First-principles data

When NaLiBa₆N₂ (space group P6̄m2) is calculated with DFT (PBEsol), the unit-cell edge length a is 8.256 angstrom, the lattice constant c is 6.843 angstrom, the density is 3.625 g/cc, the mean nearest-neighbour distance is 2.991 angstrom, the min. Na–1NN distance is 4.138 angstrom and the longest Na bond length in the first coordination shell is 4.345 angstrom.
We ran DFT (PBEsol) on NbTiGe₂ (space group Cmmm) and found that its density of states within about 0.2 eV of the Fermi energy is 0.550 states/eV per atom and its ⟨vF⟩ is 3.953 10⁵ m/s.
We ran Tersoff (force field) on wurtzite GaAs (space group P63mc) (-2.4% uniaxial strain along [1-100]) (remark: without LO-TO splitting) and found that its maximum zone-center phonon frequency (no LO-TO splitting) is 355 1/cm. In experiments on GaAs (P63mc), the highest zone-centre phonon is 267 cm⁻¹ (nanostructure, Raman scattering at room temperature).
We ran DFT (r2SCAN) on InS (space group Fm3̄m) (constrained to the InSe lattice) and found that its density of states within about 0.2 eV of the Fermi energy is 0.525 states/eV per atom.
When LiNiGaCl₆ (space group P3̄1c) is calculated with DFT (r2SCAN) (remark: not the ground state), the theoretical band-gap energy is 1.77 eV.
When Fe₄CoPd₅ (space group P4/mmm) is calculated with PET-OMat-S (machine-learned potential), the V/N is 13.7 Å³ per atom.
We ran DFT (PBEsol) on Pb₂HfTiO₆ (space group Amm2) (remark: without LO-TO splitting) and found that its maximum zone-center phonon frequency (no LO-TO splitting) is 728 1/cm.
We ran DFT (PBE) on Al3B3N5As (space group Amm2) (remark: doubtful) and found that its density of states within about 0.4 eV of the Fermi energy is 0.217 states/eV per atom.
We ran LDA+U on ZrTi₃O₈ (space group C222) (ε_biax = +3% in the (010) plane, all other strains zero) and found that its E(ε) − E(0) is 31.36 meV per atom and its mean in-plane stress σ∥ (positive = tensile) is 12.81 GPa.
When K₄PbTe₃ (space group I4/mcm) is calculated with PET-OMAD-S (machine-learned potential), the enthalpy of formation is -0.77 eV atom⁻¹.
We ran PET-OMAD-S (machine-learned potential) on a 2D sheet of Re₃S₅Se and found that its enthalpy of formation is -0.36 eV atom⁻¹.
When NbMo2 (space group P-3m1) (+3.6% biaxial strain in the (0001) plane) is calculated with DFT (r2SCAN), the (0001) out-of-plane strain is -3.603 %.
We ran DFT (r2SCAN) on SnCSi₂Se₈ (space group P3m1) (remark: doubtful: it includes the strain energy of another functional's geometry) and found that its enthalpy of formation is 0.36 eV atom⁻¹.
We ran DFT-LDA on Pb2SiGe3 (space group P3m1) and found that its enthalpy of formation is 0.30 eV atom⁻¹.
We ran PET-MAD-S 1.6 (machine-learned potential) on cubic AlP (biaxially strained by -1.2% in the (110) plane) and found that its lowest Γ-point phonon frequency excluding acoustic modes (imaginary reported as negative) is 441.4 1/cm.
When LiCoF₄ (space group P2₁/c) (uniaxial strain ε = -1% along [100]) is calculated with MACE-MPA-0 (machine-learned potential) (remark: not the ground state), the E(ε) − E(0) is 0.196 meV per atom and the uniaxial normal stress (compression negative) is -0.554 GPa.
When Al₂SiO₅ (space group C2/c) is calculated with DFT (PBEsol), the theoretical smallest direct gap is 5.894 eV. In experiments on Al2SiO5 (Pnma), the band gap is 9.1 eV (single crystal, XPS valence edge plus core-level electron energy loss onset).
We ran SevenNet-l3i5 (machine-learned potential) on GeIn₂S₂Te₂ (space group Imm2) and found that its lowest Γ-point phonon frequency excluding acoustic modes (imaginary reported as negative) is -92.54 1/cm.
We ran DFT-LDA on Sr₂AlBiO₆ (space group Fm3̄m) (at p = 3 GPa) and found that its theoretical smallest direct gap is 0.390 eV.
When Co₄Al₃B₂ (space group P4/mmm) is calculated with DFT (PBE), the unit-cell edge length a is 8.177 angstrom and the lattice constant c is 2.736 angstrom.
When Pb₄AlGa₃Si₄H₄ (space group P3m1) is calculated with MACE-MPA-0 (machine-learned potential) (remark: doubtful: it relaxed to a cell whose proportions differ from the given one's by over 8%), the lowest Γ-point phonon frequency excluding acoustic modes (imaginary reported as negative) is 37.72 1/cm.
We ran SCAN on C15 ZrCo₂ (space group Fd3̄m) and found that its density of states within about 0.2 eV of the Fermi energy is 1.217 states/eV per atom.
We ran DFT (PBE) on InAlSb₂ (space group Cm) (uniaxial strain ε = +2% along [001]) and found that its electron band mass is 0.04 m_e.
When BaYAs (space group I4/mmm) is calculated with hybrid DFT (HSE06), the theoretical band-gap energy is 0.00 eV.